Computed values

formula	symmetry	system	functional	remark	result	lab value
C10H6Cl2N2O4	P-1	-	mBEEF	-	theoretical lowest direct bandgap 1.690 eV	-
Heusler MnNi2Sb	Fm-3m	+2% uniaxial strain along [001], other dimensions held	PBEsol	-	magnetization M 0.99 μ_B/atom	unstrained MnNi2Sb (L2_1, Fm-3m): saturation moment per atom 0.88 μB
CH4P2Te	P21212	at 0.5 GPa	HSE06+D3	-	V/N 17.3 Å3/atom	-
PbCdSe2	I-42d	-	PBEsol	-	ΔHf -0.39 eV/atom	-
W2CrMn3	R-3m	-	r²SCAN	doubtful; without LO-TO splitting	highest Γ-point phonon frequency 431 1/cm	-
Sn8S3Se4Te	P4/mmm	-	SCAN+rVV10	-	theoretical band gap Eg 0.00 eV	-
ScFe2Ga4	I4/mmm	at 6 GPa	PBEsol	-	magnetization M 0.46 μ_B/atom	-
In3AlP4	R-3m	-	r²SCAN	-	a-axis length 3.808 angstrom; lattice parameter c 37.39 angstrom; density ρ 5.256 g cm⁻³; average nearest-neighbour interatomic distance 2.668 angstrom; shortest P–X distance (X in the first shell) 2.572 angstrom; maximum first-shell P–neighbour separation r_max 2.764 angstrom	-
Lu2SiSe	R-3m	-	SCAN	doubtful: it includes the strain energy of another functional's geometry	ΔHf -1.32 eV/atom	-
double perovskite tricalcium tungstate	-	-	MS2	-	theoretical band gap Eg 3.29 eV	band gap 3.6 eV (powder, diffuse reflectance)
VCo	Pm-3m	+3% uniaxial strain along [111], other dimensions held	HSE06	-	electronic density of states near the Fermi level (within about 0.2 eV) 0.232 states/eV per atom; near-EF spin polarization 64.37 %; largest atomic spin magnetic moment 1.832 μ_B	-
BaCuAg2In	I4mm	-1.5% uniaxial strain along [001]	PET-OMat-S (machine-learned potential)	-	V/N 25.0 Å3/atom	-
C26H10F4S4	P2_1/c	at 2 GPa	GAM	doubtful: the k-points may have missed a band edge, or a crossing of bands	direction-averaged hole mass mh (harmonic mean) 4.511 mₑ	-
SiHCl3	P63	at 2 GPa	PET-OMat-S+D3(BJ) (machine-learned potential)	-	V/N 21.3 Å3/atom	-
tungsten carbide	Fm-3m	-	PBEsol	doubtful	mean Fermi speed 7.439 10⁵ m/s	-
ZrPt2S2Se4	Cm	-	LDA	-	theoretical lowest direct bandgap 0.483 eV	-
C4H12F4O2S2Sn2	P-1	at 4.5 GPa	r²SCAN	-	theoretical band gap Eg 4.17 eV	-
Tl2MnSiTe4	I-42m	-	HSE06	-	electron effective mass 0.39 mₑ	-
PdTeSe	P-3m1	-	vdW-DF	doubtful: it includes the strain energy of another functional's geometry	ΔHf -0.06 eV/atom	-
TiAgZn2	Fm-3m	-	r²SCAN	-	density ρ 7.846 g cm⁻³; average nearest-neighbour interatomic distance 2.700 angstrom; a-axis length 6.236 angstrom; Ti-site bond length averaged over the 8 nearest neighbours 2.700 angstrom	-
Ti3In	I4/mmm	-	WC	-	electronic density of states near the Fermi level (within about 0.2 eV) 0.980 states/eV per atom; mean Fermi speed 2.397 10⁵ m/s	-
potassium nickel trichloride	Pm-3m	-	PBEsol+DMFT	not the ground state	long-time d-shell moment in the paramagnet (maximum over sites) 1.854 μ_B; maximum short-time (τ = 0) d-shell moment 1.892 μ_B	-
BeLi2GeSe4	Ama2	-	MACE-MPA-0 (machine-learned potential)	doubtful: it relaxed to a cell whose proportions differ from the given one's by over 8%; without LO-TO splitting	highest Γ-point phonon frequency 598 1/cm	-
TiNi3	Pmmn	at 10 GPa	MS-PBEl	doubtful: the average over energy may be far from the value at the Fermi level itself, and can even change the other way	electronic density of states near the Fermi level (within about 0.2 eV) 0.446 states/eV per atom	-
1T-zirconium diselenide	-	at 0.5 GPa	r2SCAN+D3(BJ)	-	bulk modulus K 38 GPa	-
FePtNi3	Imm2	on the lattice of FeCoNi3	HSE03	-	magnetization M 1.14 μ_B/atom	-
Sc3CoPt2	P4/mmm	-1.5% biaxial strain in the (001) plane	PBEsol	doubtful	near-EF spin polarization 4.14 %; largest atomic spin magnetic moment 0.635 μ_B	-
Fe4Co	C2/m	-	PBEsol+DMFT	-	long-time d-shell moment in the paramagnet (maximum over sites) 1.821 μ_B; maximum short-time (τ = 0) d-shell moment 2.365 μ_B	-
ScMn2Al4	I4/mmm	-	r²SCAN	-	isotropic aggregate VS 4.311 km/s; θD from the mean sound velocity 566.4 K	-
CsHgN3O6	R3	-4.5% biaxial strain in the (0001) plane	HSE06	-	V/N 15.2 Å3/atom	-
Rb2CaBr2I2	I4/mmm	on the lattice of Rb2CaCl2I2	HSE06	-	theoretical band gap Eg 5.23 eV	-
NbZrGe2O8	P-42m	-	TASK	-	electronic density of states near the Fermi level (within about 0.4 eV) 0.145 states/eV per atom	-